DFT results

Compound  Space group  System  Theory  Remark  Atomic volume [Å³ per atom]  experimental value
ZnTi2Mo  P4/mmm  -  r²SCAN  -  15.7  -
Ba3Ca3Bi2SbH3  No. 155  external pressure of 8 GPa  HSE06  -  24.5  -
YNi  No. 63  -  rev-vdW-DF2  doubtful: it relaxed to a cell whose proportions differ from the given one's by over 8%  19.6  YNi (Pnma): volume = 20.34 Å³/atom (diffraction)
Ga2O3 (gallium(III) oxide)  No. 12  -  r²SCAN  -  11.0  -
ordered Sc0.5Al0.5N  No. 166  uniaxial strain ∥ [11-20]: -0.8%  SCAN+rVV10  -  9.7  -
Hf2Zn  No. 139  -  TPSS  -  19.3  -
Ti2MoPd  Fm-3m  -  OFR2  -  15.2  -
ZnRuAs  P4/nmm  -  GGA-PBEsol  -  15.6  -
B4NPAs2  Pm  -  GGA-PBEsol  -  10.9  -
BaCu3  No. 166  -  vdW-DF-cx  -  20.8  -
TaPdGe2  No. 129  -  r2SCAN+SOC  -  16.0  -
Na2HgSiS3Se  No. 8  -  SevenNet-0 (machine-learned potential)  -  24.3  -
MgTiAuCu  F-43m  -  r²SCAN  -  15.8  -
ordered Mg0.25Hg0.125Zn0.625Se  No. 156  -  r²SCAN  -  24.4  -
Ta2VCrCo2  No. 12  -  GGA-PBEsol  -  13.1  -
ordered LiBaSb0.5As0.5  No. 187  -  LDA  -  27.7  -
Ge2ScSbSe5  No. 160  -  r2SCAN+rVV10  -  25.0  -
AgCuBi2Se4  No. 82  external pressure of 4 GPa  r2SCAN+SOC  -  27.8  -
ordered Ge0.125Si0.875  No. 121  (001) biaxial strain, ε = +1%  PET-MAD-S 1.6 (machine-learned potential)  -  20.7  -
VMnAl  No. 107  -  HSE06  -  12.5  -
ordered Sc0.6Al0.4N  No. 12  -  r2SCAN-L  -  10.2  -
HfTa2N  No. 129  external pressure of 2 GPa  r²SCAN  -  15.0  -
Rb2TeO3 (rubidium tellurite)  No. 150  -  r²SCAN  -  23.0  Rb2TeO3 (C2/m): volume = 22.73 Å³/atom (diffraction)
Au2GaAlO4  Pmma  -  SG4  -  11.5  -
In7Sb2  No. 162  -  vdW-DF-cx  -  26.4  -
Ca2CdTeO6  No. 225  -  mBEEF  -  13.6  -
HfS  I41md  -  r²SCAN  -  17.1  -
Re2NiSn3  No. 65  -  vdW-DF-C09  -  19.5  -
Sr4IrAu  No. 123  -  HSE06  -  34.6  -
MgHg3SeTe3  R3m  -  r²SCAN  -  33.2  -
VFe3O6  No. 146  -  BEEF-vdW  not the ground state  10.4  -
Hf4AsGeN2  No. 187  -  r²SCAN  -  15.2  -